AgPS2 [R-3] by DFT (PBE) (remark: doubtful: it includes the strain energy of another functional's geometry) -> ΔH_f -0.13 eV/atom
rutile TiO2, ε_[001] = -2.4%, uniaxial by DFT (r2SCAN) -> lowest ω_opt(Γ) (< 0 if imaginary) 106.7 cm-1, ε_∞ (isotropic average) 6.872, long-wavelength refractive index n_∞ averaged over polarisation directions 2.621 [measured: unstrained TiO2 (rutile, P42/mnm): electronic permittivity 7.37 (weighted mean over directions), refractive index 2.903 (at 589 nm, higher of two principal indices)]
ReSeTe, 2D sheet by RPBE -> work function Φ 4.02 eV
HfTi2Nb3C5N [Cm, monoclinic] by DFT (PBEsol) -> density of states within about 0.4 eV of the Fermi energy 0.295 states/eV per atom
GeIn2S2Te2 [Imm2, orthorhombic] by PET-MAD-S 1.6 (machine-learned potential) -> ΔH_f -0.30 eV/atom
InAl3S6 [Cm] by HSE06@PBE -> calculated band gap 2.37 eV
Sr2OF2 [Cmmm] by DFT (PBEsol) -> calculated direct gap E_g,dir 3.104 eV
CsCoCl3 [P63/mmc], spins ferromagnetic by r2SCAN+rVV10 -> net magnetization 0.60 μB/atom
CeB6 [Pm-3m, cubic] by PET-OMat-S (machine-learned potential) (remark: without LO-TO splitting) -> top zone-centre optical mode 1293 cm-1 [measured: highest zone-centre phonon 1271 cm⁻¹ (single crystal, 300 K, Raman scattering)]
YSc2GaN4 [I4/mmm, tetragonal] by GW (G0W0 from PBE) -> calculated band gap 1.35 eV
ordered InP0.5As0.5 [R3m, rhombohedral] by DFT (PBEsol) -> ΔH_f -0.19 eV/atom
scheelite-type YCrO4, under biaxial strain of -1% in the (001) plane by SCAN -> density of states within about 0.4 eV of the Fermi energy 0.234 states/eV per atom, spin polarisation near the Fermi level 99.99 %, maximum atom-resolved spin moment 0.997 μ_B
Sb4Bi3Br3 [C2/m, monoclinic] by AM05 -> calculated band gap 0.00 eV
C5Si7 [P3m1], at 3 GPa by DFT (PBEsol) -> relative volume change -1.626 %
Y4Pd4AlBi [P4/m, tetragonal], under uniaxial strain of +3% in the [100] direction, other dimensions fixed by DFT (PBE) -> density of states within about 0.2 eV of the Fermi energy 0.593 states/eV per atom, σ (uniaxial, tension positive) 3.329 GPa
LiBiTeO6 [Imma, orthorhombic], +1.5% biaxial strain in (001), no Poisson relaxation by DFT (PBEsol) (remark: doubtful: the gap is so narrow that the bands may be crossed or inverted) -> calculated direct gap E_g,dir 0.229 eV
TaNbO5 [Pm, monoclinic], ε_[001] = +2%, uniaxial by GW (G0W0 from PBE) -> calculated band gap 3.49 eV
RbF [Fm-3m, cubic], ε_[110] = -1%, uniaxial by DFT (LDA) -> ΔE vs. the undeformed cell 0.267 meV/atom, σ (uniaxial, tension positive) -0.335 GPa
CsLuTi2O6 [Amm2] by DFT (r2SCAN) -> calculated band gap 2.84 eV
PtBi2 [P-3m1, trigonal] by DFT (PBEsol) -> density of states within about 0.2 eV of the Fermi energy 0.603 states/eV per atom, mean carrier speed at the Fermi energy 8.287 10⁵ m/s
Ni4MnGe3 [I4/mmm, tetragonal], using the Ni4MnCu3 cell parameters by DFT (PBEsol) -> net magnetization 0.39 μB/atom
MgCdZn2S4 [P3m1], P3m1 order with 40% unlike pairs by HSE06@PBE -> calculated band gap 2.70 eV
BeAl [P-6m2, hexagonal], P = 6 GPa by DFT (LDA) -> atomic volume 11.7 Å³ per atom
SnS2, 2D sheet by DFT (PBEsol) -> mean 2D Young's modulus 70.20 N/m